Calculated properties

Sr6HoSc(BO3)6 (No. 148) was studied in DFT (r2SCAN), where its compression modulus equals 80 GPa.
PbHgTi2O6 (P42/nmc) was studied in r2SCAN+rVV10, where its compression modulus equals 204 GPa.
ScAg2In (No. 225) was studied in DFT (r2SCAN), where its compression modulus equals 96 GPa.
delafossite AgCoO2 (No. 166) was studied in r2SCAN+U, where its compression modulus equals 188 GPa.
Within r2SCAN+rVV10, ordered Sn0.5Ge0.5O2 (No. 65) is found to have a compression modulus of 236 GPa.
Within DFT (r2SCAN), Cd2Si3Se7S (No. 1) is found to have a compression modulus of 31 GPa.
Within DFT (r2SCAN), Ba3PdSc2O7 (P4/mmm) is found to have a compression modulus of 115 GPa.
BeIn2Te4 (No. 82) was studied in DFT (r2SCAN), where its compression modulus equals 32 GPa.
Mo2CuIn8 (No. 123) was studied in DFT (r2SCAN), where its compression modulus equals 84 GPa.
Ta5W4B2 (No. 65) was studied in DFT (r2SCAN), where its compression modulus equals 273 GPa.
Mg7Sn2Sb2 (No. 227) was studied in r2SCAN+rVV10, where its compression modulus equals 45 GPa.
Experiment gives CrSi2 (P6222) a bulk modulus of 172 GPa (single crystal). Within DFT (r2SCAN), C40 CrSi2 (P6222) is found to have a compression modulus of 216 GPa.
CoNi2Be3 (P-3m1) was studied in DFT (r2SCAN), where its compression modulus equals 206 GPa.
NbO(PO4) (No. 33) was studied in DFT (r2SCAN), where its compression modulus equals 81 GPa.
Within DFT (r2SCAN), La4InS3 (No. 221) is found to have a compression modulus of 68 GPa.
Ag2MgGeTe4 (No. 82) was studied in r2SCAN+rVV10, where its compression modulus equals 44 GPa.
As measured, InBO3 (R-3c) has a bulk modulus of 158 GPa (synchrotron powder XRD in a diamond anvil cell at room temperature). calcite-type InBO3 (No. 167) was studied in DFT (r2SCAN), where its compression modulus equals 174 GPa.
YGaSe3 (No. 160) was studied in r2SCAN+rVV10, where its compression modulus equals 37 GPa.
Within r2SCAN+rVV10, ordered Cs2CdGe0.5Si0.5Te4 (No. 9) is found to have a compression modulus of 19 GPa.
RbNaCaI3Br (No. 62) was studied in DFT (r2SCAN), where its compression modulus equals 13 GPa.
chalcopyrite ZnGeAs2 (No. 122) was studied in r2SCAN+rVV10, where its compression modulus equals 73 GPa.
Within DFT (r2SCAN), CsCdSbTe3 (No. 63) is found to have a compression modulus of 19 GPa.
Within DFT (r2SCAN), BeZn2SiAsPSe2 (No. 25) is found to have a compression modulus of 78 GPa.
Ba2Ta6Nb9O32 (No. 148) was studied in DFT (r2SCAN), where its compression modulus equals 143 GPa.
YNbN2 (No. 141) was studied in DFT (r2SCAN), where its compression modulus equals 237 GPa.
Within DFT (r2SCAN), Sc7O2N5 (No. 71) is found to have a compression modulus of 207 GPa.
ordered K1.5Na0.5NiO2 (No. 12) was studied in r2SCAN+U, where its compression modulus equals 36 GPa.
Zr4B4BiS (No. 187) was studied in DFT (PBEsol), where its compression modulus equals 170 GPa.
Within DFT (r2SCAN), TaNb2Sn (No. 131) is found to have a compression modulus of 179 GPa.
ordered CdSe0.25S0.75 (No. 160) was studied in r2SCAN+rVV10, where its compression modulus equals 60 GPa.
Sr3WO6 (No. 1) was studied in r2SCAN+U, where its compression modulus equals 102 GPa.
LuPd2Au2 (No. 65) was studied in DFT (r2SCAN), where its compression modulus equals 145 GPa.